Calculated properties

| compound | symmetry | case | theory | result | measured |
|---|---|---|---|---|---|
| Ra2TiSnO6 | P63mc | - | r2SCAN with independent particles and G0W0's gap | electronic permittivity by independent particles 4.05; Abbe number 35.8; spread of the onset of absorption between polarisations 0.05 eV; absorption coefficient at 230 nm 13.28 per μm | - |
| Tl2SiF6 | Fm-3m | gap: own, wavelength: 589, thickness: 500 | r2SCAN with independent particles and r2SCAN's gap | electronic permittivity by independent particles 2.81 | - |
| Cs3P7 | P41 | - | r2SCAN with independent particles and HSE06's gap | electronic permittivity by independent particles 4.95; Abbe number 8.8; spread of the onset of absorption between polarisations 0.01 eV; limiting solar efficiency of a film 500 nm thick 3.0 %; absorption coefficient at 589 nm 0.00 per μm | - |
| HgCd2Br6 | C222 | - | r2SCAN+rVV10 with independent particles and HSE06's gap | electronic permittivity by independent particles 3.83; Abbe number 14.9; spread of the onset of absorption between polarisations 0.29 eV; limiting solar efficiency of a film 500 nm thick 3.3 %; absorption coefficient at 589 nm 0.00 per μm | - |
| InP | - | - | r2SCAN+rVV10 with independent particles and G0W0's gap | electronic permittivity by independent particles 9.08; spread of the onset of absorption between polarisations 0.00 eV; limiting solar efficiency of a film 500 nm thick 30.4 %; absorption coefficient at 1064 nm 0.00 per μm | electronic permittivity = 9.61 |
| SrSbS2F | P21/m | - | r2SCAN+rVV10 with independent particles and HSE06's gap | electronic permittivity by independent particles 8.62; spread of the onset of absorption between polarisations 1.22 eV; limiting solar efficiency of a film 500 nm thick 24.9 %; absorption coefficient at 589 nm 10.88 per μm | - |
| NaAgTa2O6 | R3 | gap: HSE06, wavelength: 1310, thickness: 500 | r2SCAN with independent particles and HSE06's gap | electronic permittivity by independent particles 4.69 | - |
| RbGeBr3 | R3m | - | r2SCAN+rVV10 with independent particles and r2SCAN+rVV10's gap | electronic permittivity by independent particles 5.88; spread of the onset of absorption between polarisations 0.11 eV | - |
| RbTiIO6 | P312 | - | r2SCAN with independent particles and G0W0's gap | electronic permittivity by independent particles 3.17 | - |
| SrZnO2 | Cmcm | - | an independent-particle absorption spectrum (r2SCAN, shifted to HSE06's gap) | electronic permittivity by independent particles 3.41; long-wave birefringence by independent particles 0.098; long-wave refractive index by independent particles 1.85; Abbe number 26.1; spread of the onset of absorption between polarisations 1.41 eV; computed height of the onset of absorption above the band gap 1.13 eV | - |
| Sr2SiP4 | I-42d | - | r2SCAN+rVV10 with independent particles and HSE06's gap | electronic permittivity by independent particles 8.77; spread of the onset of absorption between polarisations 0.28 eV; limiting solar efficiency of a film 500 nm thick 27.2 %; absorption coefficient at 589 nm 6.68 per μm | - |
| Ca2C3 | C2/m | - | an independent-particle absorption spectrum (r2SCAN, shifted to HSE06's gap) | electronic permittivity by independent particles 7.13; long-wave birefringence by independent particles 1.187; long-wave refractive index by independent particles 2.67; spread of the onset of absorption between polarisations 0.44 eV; computed height of the onset of absorption above the band gap 0.23 eV | - |
| SrSb2O2S2 | P-1 | - | r2SCAN+rVV10 with independent particles and HSE06's gap | electronic permittivity by independent particles 8.52; spread of the onset of absorption between polarisations 0.49 eV; limiting solar efficiency of a film 500 nm thick 21.6 %; absorption coefficient at 589 nm 2.62 per μm | - |
| GeSb3Te5I | R3m | - | r2SCAN+D4 with independent particles and r2SCAN+D4's gap | electronic permittivity by independent particles 31.11; spread of the onset of absorption between polarisations 0.03 eV | - |
| B1 LiCl | - | gap: G0W0, wavelength: 157, thickness: 500 | r2SCAN with independent particles and G0W0's gap | electronic permittivity by independent particles 2.68 | electronic permittivity = 2.7 (rocksalt, long-wavelength electronic) |
| CsBr4Cl | P21/m | - | r2SCAN+rVV10 with independent particles and HSE06's gap | electronic permittivity by independent particles 4.29; Abbe number 9.3; spread of the onset of absorption between polarisations 0.38 eV; limiting solar efficiency of a film 500 nm thick 1.8 %; absorption coefficient at 589 nm 0.00 per μm | - |
| GaAl2AsS3 | Pmm2 | - | r2SCAN+rVV10 with independent particles and HSE06's gap | electronic permittivity by independent particles 5.68; Abbe number 16.1; spread of the onset of absorption between polarisations 0.52 eV; limiting solar efficiency of a film 500 nm thick 2.1 %; absorption coefficient at 589 nm 0.00 per μm | - |
| RaTeI | C2/m | - | r2SCAN+rVV10 with independent particles and HSE06's gap | electronic permittivity by independent particles 7.17; spread of the onset of absorption between polarisations 1.36 eV; limiting solar efficiency of a film 500 nm thick 28.7 %; absorption coefficient at 589 nm 46.65 per μm | - |
| ZrSn | F-43m | - | r2SCAN+rVV10 with independent particles and G0W0's gap | electronic permittivity by independent particles 19.54; spread of the onset of absorption between polarisations 0.00 eV; limiting solar efficiency of a film 500 nm thick 15.1 %; absorption coefficient at 1064 nm 10.65 per μm | - |
| Sr3Al2O5Te | P213 | - | r2SCAN with independent particles and HSE06's gap | electronic permittivity by independent particles 3.51; Abbe number 20.1; spread of the onset of absorption between polarisations 0.00 eV; absorption coefficient at 589 nm 0.00 per μm | - |
| NaTaN2 | R-3m | - | an independent-particle absorption spectrum (r2SCAN+rVV10, shifted to HSE06's gap) | electronic permittivity by independent particles 7.39; long-wave birefringence by independent particles 0.591; long-wave refractive index by independent particles 2.72; spread of the onset of absorption between polarisations 0.27 eV; computed height of the onset of absorption above the band gap 0.69 eV | - |
| LiMoO2(AsO4) | Pna21 | - | r2SCAN with independent particles and HSE06's gap | electronic permittivity by independent particles 3.50; Abbe number 25.9; spread of the onset of absorption between polarisations 0.08 eV; absorption coefficient at 589 nm 0.00 per μm | - |
| Si2Cl3F | Cm | - | r2SCAN+rVV10 with independent particles and HSE06's gap | electronic permittivity by independent particles 3.33; spread of the onset of absorption between polarisations 2.59 eV; limiting solar efficiency of a film 500 nm thick 5.1 %; absorption coefficient at 589 nm 0.00 per μm | - |
| CaMgGe | P4/nmm | gap: HSE06, wavelength: 1064, thickness: 500 | r2SCAN with independent particles and HSE06's gap | electronic permittivity by independent particles 15.27 | - |
| MgSn2Br4Cl2 | C2/m | - | r2SCAN+rVV10 with independent particles and G0W0's gap | electronic permittivity by independent particles 4.08; Abbe number 22.4; spread of the onset of absorption between polarisations 0.29 eV; absorption coefficient at 230 nm 36.99 per μm | - |
| Be2TaN3 | P-3m1 | - | an independent-particle absorption spectrum (r2SCAN, shifted to HSE06's gap) | electronic permittivity by independent particles 7.53; spread of the onset of absorption between polarisations 0.04 eV; computed height of the onset of absorption above the band gap 0.91 eV | - |
| BaThN2 | P63/mmc | - | an independent-particle absorption spectrum (r2SCAN+rVV10, shifted to HSE06's gap) | electronic permittivity by independent particles 7.29; long-wave birefringence by independent particles 0.010; long-wave refractive index by independent particles 2.70; spread of the onset of absorption between polarisations 0.15 eV; computed height of the onset of absorption above the band gap 0.31 eV | - |
| NaInS2 | R-3m | - | r2SCAN+rVV10 with independent particles and r2SCAN+rVV10's gap | electronic permittivity by independent particles 5.88; spread of the onset of absorption between polarisations 0.14 eV | - |
| ZrSn2SeS5 | P3m1 | gap: HSE06, wavelength: 589, thickness: 500 | r2SCAN+rVV10 with independent particles and HSE06's gap | electronic permittivity by independent particles 8.02 | - |
| YAgS2 | Pnma | - | r2SCAN with independent particles and HSE06's gap | electronic permittivity by independent particles 6.05; Abbe number 12.6; spread of the onset of absorption between polarisations 0.34 eV; limiting solar efficiency of a film 500 nm thick 2.3 %; absorption coefficient at 589 nm 0.00 per μm | - |
| KSnAs | P63mc | - | r2SCAN+rVV10 with independent particles and r2SCAN+rVV10's gap | electronic permittivity by independent particles 9.61; spread of the onset of absorption between polarisations 0.43 eV | - |
| K2CuAs | Cmcm | - | r2SCAN+rVV10 with independent particles and HSE06's gap | electronic permittivity by independent particles 6.09; spread of the onset of absorption between polarisations 0.44 eV; limiting solar efficiency of a film 500 nm thick 15.5 %; absorption coefficient at 589 nm 0.39 per μm | - |